First-principles data

PBEsol+D3(BJ) predicts that the calcium oxide CaO (No. 63) has a volume of 14 Å³/atom. Measurements on CaO (Fm-3m) find a volume of 13.92 Å³/atom (300 K, diffraction). HSE06 hybrid DFT gives Cu2SiO4 (I-42d) (+0.8% biaxial strain in the (001) plane) (remark: doubtful) a computed band gap of 2.6 eV.